First-principles data

| Compound | Symmetry | Case | measured | Theory | Remark | Volume per atom [Å³ per atom] |
|---|---|---|---|---|---|---|
| CaCu₂SiAs | I4mm | - | - | DFT (PBEsol) | - | 16.3 |
| Cs2InP | Amm2 | - | - | PET-MAD-S 1.6 (machine-learned potential) | - | 40.5 |
| Zn7S4Se3 | R3m | - | - | Stillinger-Weber (force field) | - | 21.1 |
| SnS2 | Pbca | - | - | DFT (PBEsol) | - | 21.2 |
| NbTi₂Ru₃ | P4/mmm | - | - | DFT (PBEsol) | - | 14.6 |
| GeAs₂STe₃ | R3m | - | - | r2SCAN+rVV10 | - | 26.1 |
| Zn₆S₃Se₂Te | P3m1 | - | - | MACE-MPA-0 (machine-learned potential) | - | 22.9 |
| BaAuIn₂Si | I4mm | - | - | r2SCAN meta-GGA | - | 25.2 |
| TiZr₂N | Immm | - | - | optPBE-vdW | - | 17.1 |
| HfIr | P4/mmm | - | - | HSE12s | - | 17.2 |
| KrCl₂ | P4₂/mnm | - | - | r2SCAN+rVV10 | - | 41.9 |
| Sr₂Ca₂Mg₂P₂BiSb | Cm | - | - | PET-MAD-S 1.6 (machine-learned potential) | - | 28.9 |
| Sn₂Ge₂Se₃Te | Pm | +4.5% uniaxial deformation along [010] | - | r2SCAN+rVV10 | - | 27.2 |
| MgCd₅S₂Te₄ | P3m1 | - | - | TM | - | 30.8 |
| LaIrGa5 | P4/mmm | - | - | HSE03 | - | 19.6 |
| ZrPd₄Pt₄ | Cm | - | - | PET-OMat-S (machine-learned potential) | - | 15.9 |
| Rb₃P | P6/mmm | - | - | PET-OMat-S (machine-learned potential) | - | 55.8 |
| alpha-quartz GeO₂ | P3₁21 | +1.6% uniaxial deformation along [11̄00] | unstrained GeO2 (P3121): volume = 13.54 Å³/atom (298 K, diffraction) | r2SCAN meta-GGA | - | 13.7 |
| KRbRuSe2Cl4 | I-4m2 | - | - | DFT (PBEsol) | - | 24.9 |
| Li2Ca2AsP | P-4m2 | - | - | r2SCAN+D3(BJ) | - | 23.1 |
| Co₂Sn₃Si | Pn3̄m | - | - | DFT (PBEsol) | - | 17.5 |
| InAl₃Sb₄ | Pmm2 | - | - | HSE06 hybrid DFT | - | 30.7 |
| BaLaS2F | P4/nmm | +1% biaxial strain in the (100) plane | - | PBEsol+D3(BJ) | - | 24.8 |
| V₂MoMn | P4/mmm | - | - | vdW-DF2 | - | 14.0 |
| CdZn₂Se₃ | Cc | - | - | DFT-LDA | - | 23.6 |
| Ga₇P₃As₄ | R3m | - | - | PET-OMAD-S (machine-learned potential) | - | 21.6 |
| InAlP2 | I-42d | +1.5% biaxial strain in the (001) plane | - | HISS+SOC | - | 22.9 |
| ZnPd₂In | Fm3̄m | - | - | r2SCAN meta-GGA | - | 15.8 |
| AuGaSe₂ | I4̄2d | - | - | PET-MAD-S 1.6 (machine-learned potential) | - | 24.3 |
| Pt₂Se₃Te | P3m1 | - | - | rev-vdW-DF2 | - | 22.3 |
| Na₂InGaTe₄ | I4̄2m | - | - | r2SCAN+D3(BJ)-ATM+SOC | - | 35.6 |
| Nb3V2 | Fmmm | - | - | HSE12 | doubtful: it relaxed to a cell whose proportions differ from the given one's by over 8% | 16.0 |